DFT results

Ni₆AuZn₅ (P2/m)
functional: vdW-DF-cx
theoretical VBM–CBM gap: 0.00 eV

(112̄0) VMoMnFeAl surface (R3m), slab thickness = 8.1 Å
functional: HISS
theoretical VBM–CBM gap: 0.00 eV

L12 Fe₃Al
functional: HSE03
theoretical VBM–CBM gap: 0.00 eV
measured: Fe3Al (Fm-3m): band gap = 0 eV (metallic, no gap)

(112̄0) ilmenite-type ZnSnO₃ surface (R3̄), slab thickness = 5.3 Å
functional: LDA
theoretical VBM–CBM gap: 1.45 eV
measured: bulk ZnSnO3 (R-3): band gap = 3.7 eV (powder, optical absorption)

TiCl₃ (C2/c), atomically thin sheet, number of layers: 1
functional: PBEsol+DMFT
remark: doubtful: the cells may differ in a second way, such as a distortion that only some of them made, so their differences needn't come from the stated change
theoretical VBM–CBM gap: 0.61 eV

NaS (I4/mmm)
functional: DD-r2SCANH
theoretical VBM–CBM gap: 3.75 eV

BaCu₂Al, (112̄0)-oriented film, ~13 Å thick, indexed on the ordered crystal's axes, outermost Ba replaced by La
functional: HSE06
theoretical VBM–CBM gap: 0.00 eV

Mg₃RuPd₂Ge₃ (P6̄2m)
functional: HSE06
theoretical VBM–CBM gap: 0.00 eV

Ti₂NbPt₃ (Imma)
functional: PBEsol
theoretical VBM–CBM gap: 0.00 eV

(1 0 0) PtIn₅ surface (I4/mcm), slab thickness = 3.5 Å
functional: PBEsol
theoretical VBM–CBM gap: 0.00 eV

RbAg3Se2 (C2/m), (100) surface, 15.0 Å film
functional: PBEsol
theoretical VBM–CBM gap: 0.00 eV

Co₂BiO₆ (P3̄1m)
functional: HISS
theoretical VBM–CBM gap: 0.00 eV

K₂AcBiTe₄ (P2/m)
functional: revPBE0
theoretical VBM–CBM gap: 2.73 eV

Zr3Ti3GaSb2 (P-62m)
functional: TM
theoretical VBM–CBM gap: 0.00 eV

Pb₃Sn₂Se₅ (R3̄m)
functional: LDA
theoretical VBM–CBM gap: 0.00 eV

CdSnSb2, (110) film, about 14 Å thick, with Bi for the outermost Sb
functional: r²SCAN
theoretical VBM–CBM gap: 0.32 eV

(1 0 0) Ir₄CuGa₃ surface (I4/mmm), slab thickness = 6.4 Å
functional: HISS
theoretical VBM–CBM gap: 0.00 eV

MgCe₂Cu₂ (P4/mbm)
functional: HSE06
theoretical VBM–CBM gap: 0.00 eV

BaMg3 (P63/mmc), (0001) surface, 5.4 Å film
functional: HSE06
remark: doubtful
theoretical VBM–CBM gap: 0.29 eV

CdSnO₃ (R3c)
functional: HSE06
theoretical VBM–CBM gap: 2.50 eV
measured: CdSnO3 (Pnma): band gap = 3.0 eV (powder)

Sc2MoMn (P4mm), (110) surface, 6.4 Å film
functional: HISS
theoretical VBM–CBM gap: 0.00 eV

MgCdRh₈Zn₄Ge₂ (I4/mmm)
functional: HSE12s
theoretical VBM–CBM gap: 0.00 eV

(112̄0) corundum-type In₂O₃ surface, slab thickness = 5.5 Å
functional: r²SCAN
theoretical VBM–CBM gap: 1.29 eV
measured: bulk In2O3 (corundum type, R-3c): band gap = 3.0 eV (approximate)

Tl₂MnSnCl₆ (R3̄)
functional: HSE12
remark: not the ground state
theoretical VBM–CBM gap: 3.32 eV

Na₂InRhSe₄ (P2/m)
functional: HSE06
theoretical VBM–CBM gap: 1.16 eV

Rb2MgCdF6 (Fm-3m), (110) surface, 6.0 Å film
functional: HSE12s
theoretical VBM–CBM gap: 5.82 eV

(1 0 0) ordered PbSe₀.₄Te₀.₆ surface (I4/mmm), slab thickness = 8.9 Å
functional: HSE06
theoretical VBM–CBM gap: 1.27 eV

orthorhombic CuGeO₃
functional: PBEsol+D3(BJ)
theoretical VBM–CBM gap: 0.00 eV
measured: optical gap = 3.5 eV (roughly, at an unstated temperature, from the absorption edge)

(112̄0) Ti₂GeN surface (R3̄m), slab thickness = 6.0 Å
functional: HSE06
theoretical VBM–CBM gap: 0.00 eV

(0 1 0) TiWNi₂Si₂ surface (P2₁/m), slab thickness = 3.6 Å
functional: HSE06
theoretical VBM–CBM gap: 0.00 eV

Cu₂SiSeTe₂ (Cmc2₁)
functional: HSEsol
theoretical VBM–CBM gap: 0.98 eV

Sb₂SeTe₂ (P2₁/m), atomically thin sheet, 2 ML
functional: HSE12s
theoretical VBM–CBM gap: 0.77 eV
measured: bulk Sb2SeTe2 (alloy, R-3m): band gap = 0.38 eV (4.2 K, infrared transmission)